Calculated properties

PET-OMat-S (machine-learned potential) gives Nb4Co3 (P6/mmm) (remark: without LO-TO splitting) a highest zone-center phonon of 363 cm⁻¹. PBEsol gives Hf₂Co₃NiSi₄ (P4̄m2) a formation energy of -0.83 eV per atom. HSEsol predicts that Ca₂MgAg₄In₃ (P4̄m2) (remark: without LO-TO splitting) has a highest zone-center phonon of 228 cm⁻¹. PBEsol gives Rb₂PbTe₂ (Ibam) ((001) in-plane biaxial strain of -0.75%) (remark: doubtful) an electron effective mass of 0.86 electron masses. WC gives Pb6S2SeTe3 (C2/m) (-0.75% biaxial strain in the (001) plane) a volume of 29.5 Å³ per atom. PBEsol gives Hf₈NiGe₃ (P422) (shear strain of +4.5% between the [100] and [001] directions) a density of states within about 0.4 eV of the Fermi level of 0.795 states/eV per atom, an energy relative to the unstrained cell of 9.277 meV/atom and a shear stress of 3.677 GPa. GFN1-xTB (tight binding) predicts that HfTi₃Se₈ (C2/m) (P = 1.5 GPa) (remark: doubtful: it relaxed to a cell whose proportions differ from the given one's by over 8%) has a density of states within about 0.4 eV of the Fermi level of 1.625 states/eV per atom. HSE06 gives CsH₅P₂O₈ (P1̄) ((100) in-plane biaxial strain of +3%) a computed band gap of 7.59 eV. MACE-MPA-0 (machine-learned potential) predicts that DyAuPb (F4̄3m) has a volume of 26.7 Å³ per atom. Measurements on DyAuPb (F-43m) find a volume of 25.38 Å³/atom (diffraction). r²SCAN+rVV10 gives PbMgSe₂ (Pmmn) a formation energy of -0.93 eV per atom. MACE-MPA-0 (machine-learned potential) gives Sc₂FeGa₄Ge₂ (I4/mmm) a bulk modulus of 88 GPa. r²SCAN+SOC gives CaZrN₂ (Imma) (remark: doubtful: it includes the strain energy of another functional's geometry) an energy relative to the R-3m order of 139.8 meV/atom. SCAN gives TiPtGe (P4/nmm) a density of states within about 0.2 eV of the Fermi level of 0.285 states/eV per atom. PBEsol gives CaGaP₂O₈ (C2/m) a volume of 12.0 Å³ per atom. revPBE0 gives Zn3Al2S5Se (R3) an onset of strong absorption (10 per μm) of 5.176 eV, a reflectance at 589 nm of 14.50 %, a refractive index at 589 nm of 2.230, an extinction coefficient at 589 nm of 0.000, a refractive index at 193 nm of 3.287 and an extinction coefficient at 193 nm of 0.810. PBEsol predicts that CsTaBr₃ (P6₃/mmc) (remark: without LO-TO splitting) has a highest zone-center phonon of 193 cm⁻¹.